Calculated properties

According to DFT (LDA), NaO$_{4}$I (space group I4$_{1}$/a) (uniaxial [110] strain of +2.4%) has a volume per atom of 13 Å^3/atom. Experimentally, unstrained NaO4I (I41/a) has a volume of 14.18 Å³/atom (diffraction).
At the r2SCAN+rVV10 level, trigonal selenium (biaxial ε$_{∥}$ = +1.2%, (11$\bar{2}$0) plane) shows a volume per atom of 27 Å^3/atom. When unstrained Se (P3121) is measured, the volume is 27.26 Å³/atom (diffraction).
According to DFT-PBE, Sr$_{2}$HfTiO$_{6}$ (space group P4/mmm) has a volume per atom of 13 Å^3/atom.
At the DFT-r2SCAN level, RuCoNi$_{2}$Si$_{8}$ (space group R3m) shows a volume per atom of 13 Å^3/atom.
According to PET-OMat-S (machine-learned potential), K$_{2}$PdAs$_{2}$ (space group Cmcm) has a volume per atom of 29 Å^3/atom.
According to DFT-PBEsol, TiMoN (space group I4$_{1}$md) has a volume per atom of 12 Å^3/atom.
At the DFT-PBE level, half-Heusler ScPdSb (biaxial ε$_{∥}$ = +0.75%, (110) plane) shows a volume per atom of 22 Å^3/atom.
At the DFT-PBEsol level, RuPd$_{2}$NiSi$_{4}$ (space group Pm) shows a volume per atom of 13 Å^3/atom.
At the DFT-PBE level, La$_{2}$Ir$_{2}$Ga$_{3}$Sb$_{3}$ (space group Cm) (biaxial ε$_{∥}$ = +2%, (001) plane) shows a volume per atom of 24 Å^3/atom.
According to rigid-ion Morse (force field), zirconium dioxide (space group C2/m) has a volume per atom of 15 Å^3/atom. Experimentally, ZrO2 (P21/c) has a volume of 11.88 Å³/atom (diffraction).
At the DFT-PBE level, Sn2GeC5 (space group Pmm2) shows a volume per atom of 16 Å^3/atom.
At the DFT (LDA) level, ordered Sn$_{0.25}$Ge$_{0.75}$ (space group P$\bar{4}$m2) shows a volume per atom of 25 Å^3/atom.